Crystal, Space group, expt., Method, Remark, Formation enthalpy [eV per atom]
RbIn2, Imma, -, optPBE-vdW, -, -0.18
Fe5Al4Si, P4/mmm, -, TM, doubtful: it includes the strain energy of another functional's geometry, -0.39
Be₂SeTe, I-42d, -, MACE-MPA-0+D3(BJ) (machine-learned potential), -, -0.51
K4Br2IClF4, Amm2, -, PBEsol, -, -1.89
AgCu₃Pt₂, P3m1, -, r2SCAN, -, -0.08
Pd6SnPb, Fm-3m, -, LDA, doubtful: it includes the strain energy of another functional's geometry, -0.40
NbW₂C₂, R-3m, -, PET-OMAD-S (machine-learned potential), -, -0.25
Hf₂InB₂, Cmmm, -, PET-MAD-S 1.6 (machine-learned potential), doubtful: it relaxed to a cell whose proportions differ from the given one's by over 8%, -0.68
TlInCd₂F₄Cl₂, I4mm, -, rVV10, -, -1.79
MgHgO₂, Pmmn, -, PBEsol+D3(BJ), doubtful: it includes the strain energy of another functional's geometry, -1.51
Mg₄Se₃Te, Cm, -, PET-MAD-S 1.6 (machine-learned potential), -, -1.36
CaAu2Ag2, I4/mmm, -, PBEsol, -, -0.34
LaRu₂GeP, I4mm, -, LDA, -, -0.92
Tl₃NbSe₄, I-43m, -, HSE06, -, -0.68
K4Pd2SO5, Cm, -, SevenNet-l3i5 (machine-learned potential), -, -0.75
RbLiSeO₄, F-43m, -, WC, -, -1.41
YZrAl₄, F-43m, -, PBEsol, -, -0.53
CdNiC2O6, R-3, -, LDA, doubtful: it includes the strain energy of another functional's geometry, -1.41
Ag2ScBSe4, I-4, -, r²SCAN+rVV10, doubtful: it includes the strain energy of another functional's geometry, -0.60
TiPd₂Sn, I4/mmm, -, HSE06, doubtful: it includes the strain energy of another functional's geometry, -0.77
Ca₂Ga₄SO₇, R3m, -, r²SCAN+D3(BJ)-ATM, -, -2.19
PdPtNiSi₃, R3m, -, r²SCAN+rVV10, -, -0.38
Ca₄ClF₇, Pm, -, PET-MAD-S 1.6 (machine-learned potential), -, -3.98
Ca2Au2PSb, P3m1, -, MS2, doubtful: it includes the strain energy of another functional's geometry, -0.79
Zr₂Co, I4/mcm, formation enthalpy -79.3 kJ/mol (by direct synthesis calorimetry), LDA, -, -0.33
ZrGe2O6, P-31m, -, MACE-MPA-0 (machine-learned potential), -, -2.35
Ga5P2As3, I-4m2, -, PBEsol, -, -0.34
InGaScP3, P63mc, -, PET-MAD-S 1.6 (machine-learned potential), -, -0.64
ZrTaIr₂, Pm, -, SG4, -, -0.67
Ba₂SbZnN, P4/mmm, -, r2SCAN, -, -0.35
SrMg₂In₃Pd₂, Cm, -, SevenNet-0 (machine-learned potential), -, -0.52
Rb₂LaBiTe₄, P2/m, -, vdW-DF2, doubtful: it includes the strain energy of another functional's geometry, -1.13